SevenNet-0+D3(BJ) (machine-learned potential) gives a neutral missing Cs atom (v_Cs) in CsKF₂ (P4/mmm, no. 123) (32-atom cell, from the pure elements) an energy of formation of 4.33 eV.

DFT-PBEsol predicts that the GaAl (101̄0) surface (R3̄m, no. 166) (5.0 Å film) has a vacuum work function of 4.19 eV.

DFT-PBE predicts that a neutral As vacancy in tetragonal Fe2As (P4/nmm) (24-atom cell, As-rich) has an energy of formation of 2.05 eV.

DFT-PBEsol predicts that the Ta₂Si (101) surface (I4/mcm, no. 140) (9.7 Å film) has a surface energy of 2.86 J/m2.

DFT-PBE gives the (001) surface of HfCuGe (I4/mmm) (20.0 Å film) (remark: doubtful: it includes the strain energy of another functional's geometry) a surface energy of 1.71 J/m2.

SCAN predicts that RuPt (P4/mmm, no. 123) has a V/N of 13.9 Å^3/atom.

PW91 predicts that TiAu₂ (I4/mmm, no. 139) has a magnetic moment per atom of 0.11 μB per atom.

PET-OMat-S (machine-learned potential) gives α-quartz SiO₂ a V/N of 13.3 Å^3/atom. Experimentally, it has a volume of 12.58 Å³/atom (diffraction).

DFT-PBEsol predicts that a neutral Sn-on-Ge antisite (Sn_Ge) (next to 4 Ge) in SnGe₂ (P3̄m1, no. 164) (24-atom cell, Ge-rich) has an energy of formation of -0.17 eV.

DFT-PBEsol gives the GeSi₂N₄ (010) surface (P2₁/m, no. 11) (7.4 Å film) a surface energy of 2.63 J/m2.

DFT-PBE predicts that a neutral missing Co atom (v_Co) (site 1 of 3) in CoNiAl₂ (Imm2, no. 44) (24-atom cell, from the pure elements) has an energy of formation of 0.75 eV.

MACE-MPA-0 (machine-learned potential) predicts that a neutral Mn-on-Au antisite (Mn_Au) in AuMn (Pm3̄m, no. 221) (32-atom cell, Mn-rich) (remark: doubtful) has an energy of formation of 0.97 eV.

PW91 gives the (100) surface of TiVO4 (Cmmm) (9.8 Å film) a vacuum work function of 5.98 eV.

DFT (r2SCAN) predicts that a neutral Nb-on-Ge antisite (Nb_Ge) (site 1 of 2) in ScGe₂NbO₈ (I4̄, no. 82) (24-atom cell, from the pure elements) (remark: doubtful: it includes the strain energy of another functional's geometry) has an energy of formation of -2.68 eV.

DFT-PBEsol gives a neutral Ir vacancy in Ir2Pb2O7 (Fd-3m) (44-atom cell) an average outward relaxation of the first-neighbor shell around the defect of 0.196 Å and a largest host-atom relaxation distance of 0.230 Å.

DFT-PBE predicts that a Mn dopant on a Mg site (Mn_Mg) in Ba₂MgInGe₂ (Pmm2, no. 25) (1 in 4) (remark: doubtful: it includes the strain energy of another functional's geometry) has a substitutional energy of 0.62 eV.

PET-MAD-S 1.6 (machine-learned potential) predicts that a neutral Bi-on-Sb antisite in La4BiSb3 (Pm-3m) (32-atom cell, from the pure elements) has an energy of formation of 0.46 eV.

DFT-PBEsol gives Sr₂HfTiO₆ (I4/m, no. 87) (remark: doubtful) a directional harmonic mean hole mass ⟨1/m_h*⟩⁻¹ of 2.015 m₀.

HSEsol predicts that YAlO₃ (R3̄c, no. 167) has a calculated E_g of 6.68 eV.

PET-OMat-S (machine-learned potential) gives a neutral missing Ru atom (v_Ru) in Ru₂Pt (Immm, no. 71) (27-atom cell, Pt-rich) an energy of formation of 2.27 eV.

DFT-PBEsol gives NbSiAs (P4/nmm, no. 129) a unit cell dimension a of 3.475 Å, a c lattice constant of 7.877 Å, a D_calc of 6.842 g cm⁻³, an average distance from each atom to its closest neighbor of 2.595 Å and a minimum interatomic distance of 2.457 Å. Experiment gives it a = 3.491, c = 7.899 Å.

optB88-vdW predicts that NbMoS4 (Pmma) has a density of states within about 0.4 eV of the Fermi energy of 0.459 states/eV per atom.

rev-vdW-DF2 predicts that a Pb dopant on a Sb site (Pb_Sb) in Ge₂SbAuTe₅ (P3m1, no. 156) (1 in 4) has a unit cell dimension a of 4.232 Å, a c lattice constant of 16.11 Å, a doped-site bond distance d_avg, averaged over the 6 nearest neighbours of 3.188 Å and a relative variation of the volume per atom of 0.590 %.

DFT-PBE gives the NaAlAsI (110) surface (Fmmm, no. 69) (11.7 Å film) an ionisation energy of 4.30 eV.